Simulation summary

With PET-OMat-S (machine-learned potential), we obtain for Al<sub>2</sub>NiRu (P4/mmm) (+2.4% uniaxial strain parallel to [001]) a mean atomic volume of 13.0 Å³ per atom.
In the lab, CuO (C2/c) shows a volume of 10.13 Å³/atom (diffraction). Calculations on rock-salt CuO with DFT (PBEsol) yield a mean atomic volume of 9.1 Å³ per atom.
Measurements on ZnS (10-layer polytype, P63mc) find a volume of 19.76 Å³/atom (diffraction). Calculations on ZnS (P6<sub>2</sub>22) with PBE+D3 yield a mean atomic volume of 18.1 Å³ per atom.
With PET-MAD-S 1.6 (machine-learned potential), we obtain for La5Pb3 (P63/mcm) (-1.2% biaxial strain in the (0001) plane) a mean atomic volume of 34.9 Å³ per atom.